Computed values

Within PBEsol, cubic BaF₂ (+0.8% (110) biaxial strain) (remark: without LO-TO splitting) is found to have a top zone-centre optical mode of 242 cm^-1. Experiment gives unstrained BaF2 (fluorite, Fm-3m) a highest zone-centre phonon of 240.9 cm⁻¹ (single crystal, 300 K, Raman spectroscopy).